DFT results

Formula, Symmetry, Case, Method, Remark, Volume [Å^3/atom], experimental value
AlInO3, R3c, -, PET-OMat-S (machine-learned potential), -, 10.5, -
ZnN4H8Br2, C2/m, -1% biaxial strain parallel to (001), GGA-PBEsol, -, 9.8, -
TaSbO5, Pm, -, GGA-PBE, doubtful, 14.5, -
Ge7Si, Cmm2, +1% biaxial strain parallel to (001), Tersoff (force field), -, 22.6, -
Zr3NiSi4, Pm, -, PET-OMat-S (machine-learned potential), -, 16.6, -
PbCsFBr2, P4/mmm, under uniaxial strain of -1.5% in the [110] direction, GGA-PBE, -, 35.9, -
rock salt TiN, Fm-3m, +0.75% biaxial strain parallel to (110), GGA-PBE, -, 9.7, unstrained TiN (Fm-3m): volume 9.51 Å³/atom (diffraction)
SnSiO4, F-43m, -, GGA-PBE, -, 22.8, -
In3Ta2, P4/m, -, PET-OMat-S (machine-learned potential), -, 20.4, -
AlTi, P-6m2, -, GGA-PBEsol, -, 16.2, -
PtPd2Co3Si3, Amm2, -, MACE-MPA-0 (machine-learned potential), -, 12.6, -
ZrO2, P42/nmc, -, PET-OMat-S (machine-learned potential), -, 11.6, volume 11.13 Å³/atom (diffraction)